First-principles data

Q: What does DFT (LDA) give for Au substituting for Pt in PtAl5 (space group I4/mcm) (1 in 4) (remark: doubtful: it includes the strain energy of another functional's geometry)?
A: The energy of substitution is 1.87 eV.

Q: What does DFT-r2SCAN give for the (100) facet of Y2Cu2Ga (space group Immm) (slab thickness = 8.2 Å)?
A: The workfunction is 3.58 eV.

Task: estimate the DFT-HSE06 result for the (010) surface of Ca2GaSi (space group Amm2) (8.8 Å film) (remark: doubtful: it includes the strain energy of another functional's geometry).
Answer: E_surf 0.95 J m⁻²

Q: What does DFT-HSE06 give for Cs substituting for Ba in BaMgLa2O5 (space group Immm) (1 in 5)?
A: The computed maximum gap around the Fermi energy is 4.261 eV.

Q: What does OFR2 give for CaNbIr2Al (space group I-4m2)?
A: The mean density of states in a window of roughly ±0.2 eV centred on E_F is 0.815 states/eV per atom.

Q: What does DFT-HSE06 give for Ti substituting for Al (site 3 of 7) in GaAl7Sb8 (space group P3m1) (1 in 21)?
A: The computed gap between the highest occupied and lowest unoccupied levels is 0.478 eV, the net μ_spin per cell is 1 Bohr magnetons and the highest spin moment of any atom is 0.939 Bohr magnetons.

Task: estimate the DFT-r2SCAN result for a substitutional Na impurity at the Ni site in Cu3Au-type PtNi3 (sublattice concentration 1/24).
Answer: energy of substitution 1.41 eV

Q: What does DFT (LDA) give for a sheet of TaSn2S4Se2 (space group Cm) (2 layers) (remark: doubtful: the cells may differ in a second way, such as a distortion that only some of them made, so their differences needn't come from the stated change)?
A: The mean density of states in a window of roughly ±0.2 eV centred on E_F is 0.222 states/eV per atom.

Q: What does DFT-PBEsol give for a substitutional Ta impurity at the Ca site in K2NiF4-type dicalcium silicate (space group I4/mmm) (sublattice concentration 1/10) (remark: doubtful: two programs disagree under PBEsol)?
A: The highest spin moment of any atom is 1.283 Bohr magnetons.

Task: estimate the TM result for a neutral O vacancy in Sr2OsO6 (space group P-3) (27-atom host supercell, chemical potentials taken from the elemental phases) (remark: doubtful: it includes the strain energy of another functional's geometry).
Answer: formation energy 1.46 eV

Q: What does DFT-HSE06 give for SbGaS2Te (space group Cc) (remark: doubtful: it includes the strain energy of another functional's geometry)?
A: The formation enthalpy is -0.39 eV per atom.

Q: What does DFT-PBEsol give for a neutral Y vacancy (site 2 of 2) in Y3Sc4N7 (space group Immm) (28-atom cell, from the pure elements) (remark: doubtful)?
A: The formation energy is 9.30 eV.

Q: What does r2SCAN+D4 give for a neutral H interstitial in InGaAl3P5 (space group Cm) (30-atom cell, from the pure elements) (remark: doubtful: it includes the strain energy of another functional's geometry)?
A: The formation energy is 1.91 eV.

Q: What does DFT (LDA) give for SnZn3S4 (space group P-43m) (remark: doubtful: the gap is so narrow that the bands may be inverted)?
A: The m_e* is 0.39 mₑ.

Q: What does DFT-r2SCAN give for a film with its surfaces parallel to the (100) planes of dinickel silicide (Ni2Si) (thickness of about 8 Å, with substitution of the outermost Ni by Pd)?
A: The workfunction is 4.82 eV.

Task: estimate the DFT-HSE06 result for a neutral Ag vacancy (site 3 of 3) in Ag5Zn2Ga4 (space group P-1) (33-atom host supercell, chemical potentials taken from the elemental phases) (remark: doubtful: it includes the strain energy of another functional's geometry).
Answer: formation energy 0.54 eV

Q: What does DFT-PBEsol give for CrPt4 (space group C2/m)?
A: The mean density of states in a window of roughly ±0.4 eV centred on E_F is 1.199 states/eV per atom and the highest spin moment of any atom is 2.242 Bohr magnetons.

Q: What does SevenNet-0+D3(BJ) (machine-learned potential) give for a substitutional Er impurity at the Sr site in cubic strontium titanate (sublattice concentration 1/8) (remark: doubtful: the cell's symmetry or starting geometry may have kept it from a lower structure)?
A: The energy of substitution is -0.04 eV.

Task: estimate the DFT (LDA) result for Co3Ag (space group Pmmn) (remark: doubtful: it includes the strain energy of another functional's geometry).
Answer: formation enthalpy 0.38 eV per atom

Q: What does GW (G₀W₀@r2SCAN) give for B3Si (space group Imma)?
A: The computed maximum gap around the Fermi energy is 2.037 eV and the computed gap between the highest occupied and lowest unoccupied levels is 2.037 eV.
In the lab, B3Si (Imma) shows a band gap of 2.0 eV (diffuse reflectance).

Task: estimate the DFT-PBEsol result for a substitutional Zn impurity at the Al site (site 3 of 3) in Y2RhAl8 (space group P4/mmm) (Zn doping level: 6.25%).
Answer: mean density of states in a window of roughly ±0.4 eV centred on E_F 0.301 states/eV per atom

Task: estimate the PET-OMat-S (machine-learned potential) result for Cd5S3Te2 (space group Imm2).
Answer: formation enthalpy -0.55 eV per atom

Q: What does PET-OMAD-S (machine-learned potential) give for LaIr2PdAl4 (space group R-3m)?
A: The elastic tensor component C44 is 58.01 GPa, the Poisson's ratio ν_H in the Hill approximation is 0.282, the isotropic aggregate V_P is 4.681 km s⁻¹, the v_t (polycrystal) is 2.580 km s⁻¹ and the Debye temperature Θ_D from the average sound velocity is 331.5 K.

Task: estimate the DFT-PBEsol result for a (110) film of LaZrPd2 (about 7 Å thick (on the ordered crystal's own axes)).
Answer: a-axis lattice constant 4.742 Å, b 7.392 Å, mean nearest-neighbor separation 2.813 Å and thickness between the outermost atoms 5.308 Å

Q: What does DFT-HSE06 give for the (101) facet of Au5Zn4Ge (space group P4/mmm) (slab thickness = 6.3 Å)?
A: The workfunction is 4.55 eV.

Q: What does DFT-r2SCAN give for the neutral He interstitial in BaCoS2O8 (space group C2/m) (36-atom host supercell, chemical potentials taken from the elemental phases)?
A: The formation energy is 0.16 eV.

Task: estimate the DFT-PBEsol result for PbSn4STe4 (space group I4/mmm).
Answer: elastic tensor component C33 129.4 GPa, elastic tensor component C44 13.71 GPa and Poisson's ratio ν_H in the Hill approximation 0.260

Q: What does DFT-HSE06 give for the (11-20) surface of TlTaF6 (space group R-3m) (11.6 Å film) (remark: doubtful: it includes the strain energy of another functional's geometry)?
A: The E_surf is 0.04 J m⁻².

Task: estimate the DFT-HSE06 result for a (110) film of Cs2NaScH6 (about 9 Å thick, with Br for the outermost H).
Answer: computed E_g^dir 2.320 eV

Q: What does DFT-PBEsol give for the (100) facet of CdHg2Zn2Te5 (space group I-4m2) (slab thickness = 6.7 Å)?
A: The E_surf is 0.27 J m⁻².

Task: estimate the MGGAC result for the (100) facet of Ag2SbS3 (space group Imm2) (slab thickness = 9.2 Å).
Answer: IP 6.00 eV

Q: What does DFT-PBEsol give for the (11-20) facet of CsGaBiH (space group P3m1) (slab thickness = 9.1 Å)?
A: The computed E_gap is 1.13 eV.